HSE06+D3(BJ) gives a Zr atom occupying a Nb lattice site (site 1 of 2) in niobium trisulfide-I (1 in 8) a calculated widest gap near the Fermi level of 0.347 eV and a calculated gap between filled and empty levels of 0.000 eV. Measurements on undoped NbS3 (P-1) find a band gap of 1.0 eV (photoconduction edge).
r²SCAN+rVV10 predicts that a neutral Rb interstitial in Rb2MgMnF6 in P4/mmm (30-atom cell) (remark: not the ground state) has a calculated widest gap near the Fermi level of 2.325 eV and a calculated gap between filled and empty levels of 0.084 eV.
rev-vdW-DF2 predicts that BaPbZr2O6 in Cm, No. 8 has a calculated widest gap near the Fermi level of 3.395 eV and a calculated gap between filled and empty levels of 3.395 eV.
DD-r²SCANH gives Fr3K2AgSb2 in R-3m, No. 166 a calculated widest gap near the Fermi level of 1.647 eV and a calculated gap between filled and empty levels of 1.647 eV.
r²SCAN predicts that a neutral Br monovacancy (site 1 of 2) in Sc7NiBr12 in R-3, No. 148 (40-atom cell) has a calculated widest gap near the Fermi level of 0.218 eV and a calculated gap between filled and empty levels of 0.209 eV.
HISS predicts that In3GaAl4P8 in P3m1 has a calculated widest gap near the Fermi level of 2.008 eV and a calculated gap between filled and empty levels of 2.008 eV.
HSE06 predicts that a vanadium atom occupying a Sb lattice site (3-fold site) in stibnite antimony sulfide (6.25% V) has a calculated widest gap near the Fermi level of 1.531 eV, a calculated gap between filled and empty levels of 1.531 eV, a net spin moment of the cell of 2 μB and a largest spin moment on one atom of 1.887 μB. Measurements on undoped Sb2S3 (orthorhombic stibnite, Pnma) find a band gap of 1.7 eV (single crystal, optical absorption).
r²SCAN+SOC gives a Si atom occupying a Ge lattice site in LiNbO3-type zinc metagermanate (1 in 8) a calculated widest gap near the Fermi level of 2.627 eV and a calculated gap between filled and empty levels of 2.627 eV.
r²SCAN gives a neutral S vacancy (site 2 of 5) in a sheet of WMo2S5Te (27-atom cell) a calculated widest gap near the Fermi level of 0.930 eV and a calculated gap between filled and empty levels of 0.930 eV.
HSE06 predicts that Ga4Al4PAs7 in R3, No. 146 has a calculated widest gap near the Fermi level of 0.581 eV and a calculated gap between filled and empty levels of 0.581 eV.
r²SCAN+rVV10 gives AgZn2AlSe4 in I-42m a calculated widest gap near the Fermi level of 1.574 eV and a calculated gap between filled and empty levels of 1.574 eV.
HSE12 gives rhombohedral antimony(III) telluride a calculated widest gap near the Fermi level of 0.542 eV and a calculated gap between filled and empty levels of 0.542 eV. Measurements on it find a band gap of 0.3 eV (tetradymite, 298 K).
HSE06 predicts that Mg3Pb3P2TeO14 in P321 has a calculated widest gap near the Fermi level of 4.773 eV and a calculated gap between filled and empty levels of 4.773 eV. In experiments on it, the band gap is 4.96 eV (trigonal).
rMS-RPBEl predicts that a neutral In monovacancy (site 1 of 2) in InAl2AsSb2 in P1, No. 1 (24-atom cell) has a calculated widest gap near the Fermi level of 0.231 eV and a calculated gap between filled and empty levels of 0.000 eV.
B3LYP predicts that stannite CCdTS (remark: doubtful) has a calculated widest gap near the Fermi level of 1.271 eV. Measurements on it find an optical gap of 1.37 eV.
GGA-PBEsol gives a neutral Ba monovacancy in NaBaAgSnS4 in I-4, No. 82 (32-atom cell) a calculated widest gap near the Fermi level of 1.242 eV and a calculated gap between filled and empty levels of 0.000 eV.